{"formula": "Bi2Sr3BaO", "sg": "I4mm, #107", "xc": "HSE06 hybrid DFT", "n-type Fermi surface complexity factor N_v*K* from HSE06": 1.4, "effective mass m* of electrons along the axis of smallest mass from the HSE06 hybrid functional [m0]": 0.16, "HSE06 electron effective mass along the heaviest direction [m0]": 0.98, "minimum vertical separation between the two lowest conduction bands near the CBM (HSE06) [eV]": 0.62, "assured Fermi surface complexity factor for electrons from HSE06": 1.4, "assured electron density-of-states effective mass (HSE06) [m0]": 0.27}
{"formula": "Al3Zr4", "sg": "P6/mmm, #191", "xc": "r2SCAN meta-GGA", "total magnetic moment per atom [μ_B/atom]": 0.0}
{"formula": "Cd4Te2SeS", "sg": "I-42m, #121", "xc": "r2SCAN+rVV10", "density [g/cm³]": 5.56, "energy above the lowest-energy combination of other phases [meV/atom]": 26, "E_coh [eV per atom]": 2.61}
{"formula": "MoYO3", "sg": "Pnma, #62", "xc": "r2SCAN+U+rVV10", "density [g/cm³]": 6.31, "energy above the lowest-energy combination of other phases [meV/atom]": -34}
{"formula": "GaAgO2", "sg": "I-42d, #122", "xc": "r2SCAN meta-GGA", "volume per atom [Å³/atom]": 14, "lab value": "GaAgO2 (Pna21): volume = 13.59 Å³/atom (293 K, diffraction)"}
{"formula": "La4PS3", "sg": "I4/mmm, #139", "xc": "r2SCAN+rVV10", "K_0 [GPa]": 85}
{"formula": "Hf8C7", "sg": "Fm-3m, #225", "xc": "r2SCAN meta-GGA", "K_0 [GPa]": 225}
{"formula": "ZnCd4O5", "sg": "R3m, #160", "xc": "HSE06 hybrid DFT", "calculated electronic band gap [eV]": 1.1, "lab value": "Cd0.8Zn0.2O (alloy, Fm-3m): optical gap = 2.52 eV (film, Optical gap)"}
{"formula": "K2ZnGe2O6", "sg": "C2221", "xc": "G0W0 from r2SCAN, before the exciton", "calculated G0W0 band gap without excitonic effects [eV]": 5.95}
{"formula": "orthorhombic GaLaO3", "xc": "HSE06 hybrid DFT", "calculated smallest direct gap [eV]": 5.51, "calculated E_gap with SO coupling [eV]": 5.42, "lab value": "band gap = 4.4 eV, band gap = 4.4 eV (orthorhombic perovskite)"}
{"formula": "Sc8As4Se3", "sg": "C2/m, #12", "xc": "r2SCAN+rVV10", "calculated electronic band gap [eV]": 0.0}
{"formula": "Sn4P3", "sg": "R-3m, #166", "xc": "DFT (PBEsol)", "shear modulus of elasticity [GPa]": 39, "Young's modulus of elasticity [GPa]": 97}
{"formula": "NiAsO3(0001) surface", "sg": "P-31m, #162", "xc": "r2SCAN+U", "ionization potential (IP) [eV]": 5.9}
{"formula": "La5Ge3(0001) surface", "sg": "P63/mcm, #193", "xc": "r2SCAN meta-GGA", "remark": "on the La side of (0001), N next to La, H to Ge and La", "kinetic barrier to dissociation of surface-bound NH3 with the r2SCAN meta-GGA [eV]": 0.65, "NH3 dissociation TS energy (r2SCAN) [eV]": -0.184}
{"formula": "Cd2SiO4", "sg": "Pnma, #62", "xc": "r2SCAN meta-GGA", "density [g/cm³]": 4.85, "energy above the lowest-energy combination of other phases [meV/atom]": 47, "E_coh [eV per atom]": 4.62}
{"formula": "CdHg2MgSe4", "sg": "I-42m, #121", "case": "Na_i center", "xc": "a hydrogen-like model (on r2SCAN+rVV10's band mass)", "remark": "a hydrogen-like estimate", "donor ionization energy [eV]": 0.01, "energy separation between the deepest defect level and the nearest band edge [eV]": 0.01}
{"formula": "Nb6Si5(121) surface", "sg": "Ibam, #72", "xc": "r2SCAN meta-GGA", "E_vac − E_F [eV]": 4.0}
{"formula": "In5Co2Ti2Zr2(001) surface", "sg": "P2/m, #10", "xc": "RPBE", "E_ads(H) from RPBE [eV]": -0.41, "E_ads(N) from RPBE [eV]": -1.20, "RPBE adsorption energy difference E_ads(H) − E_ads(N) [eV]": 0.78}
{"formula": "Mn4CaO8", "sg": "P-1, #2", "xc": "r2SCAN meta-GGA", "total magnetic moment per atom [μ_B/atom]": 0.0}
{"formula": "ZrMgNd2O6", "sg": "P21/c, #14", "xc": "HSE06 hybrid DFT", "remark": "4f levels left out", "calculated smallest direct gap [eV]": 6.00, "calculated E_gap with SO coupling [eV]": 5.89}
{"formula": "Sc4N", "sg": "C2/c, #15", "xc": "r2SCAN meta-GGA", "shear modulus of elasticity [GPa]": 38, "Young's modulus of elasticity [GPa]": 98}
{"formula": "HgAuPd2(211) surface", "sg": "Fm-3m, #225", "xc": "RPBE", "E_surf [J/m^2]": 0.8}
{"formula": "Zn2Ag2Ca3P4", "sg": "P-3m1, #164", "xc": "r2SCAN meta-GGA", "total magnetic moment per atom [μ_B/atom]": 0.0}
{"formula": "La12Y11AlO48", "sg": "Cm, #8", "xc": "r2SCAN meta-GGA", "enthalpy of formation [eV per atom]": -3.1}
{"formula": "In2BiAs", "sg": "I-42d", "xc": "r2SCAN meta-GGA", "enthalpy of formation [eV per atom]": -0.2}
{"formula": "GaFeLa2O6", "sg": "P21/c, #14", "xc": "r2SCAN meta-GGA", "density [g/cm³]": 6.89, "energy above the lowest-energy combination of other phases [meV/atom]": 15, "E_coh [eV per atom]": 6.10}
{"formula": "Ag2HgSnTe3S", "sg": "P1", "xc": "r2SCAN+rVV10", "total magnetic moment per atom [μ_B/atom]": 0.0}
{"formula": "spinel Sc2MgSe4", "xc": "derived from HSE06, and from the study of doping limits (r2SCAN+rVV10, against HSE06's band edges)", "doping-limit window width [eV]": 2.29}
{"formula": "Hf6CdN4", "sg": "Cmcm, #63", "xc": "r2SCAN meta-GGA", "volume per atom [Å³/atom]": 14}
{"formula": "high-temperature Ru2Ge3", "case": "F_i center", "xc": "r2SCAN meta-GGA", "E_bind (single F interstitial) [eV]": 0.29, "relaxation volume Ω_rel of an interstitial fluorine atom [Å^3]": 10.2, "difference in total cell magnetic moment (with minus without one interstitial F atom) [μB]": 1}
{"formula": "Al2Hf5C3", "sg": "R-3m, #166", "case": "Br_i center", "xc": "r2SCAN meta-GGA", "difference in total cell magnetic moment (with minus without one interstitial Br atom) [μB]": 0.00}
{"formula": "ZrHf3O8", "sg": "P-4m2, #115", "xc": "r2SCAN meta-GGA", "density [g/cm³]": 7.41, "energy above the lowest-energy combination of other phases [meV/atom]": 37, "E_coh [eV per atom]": 7.71}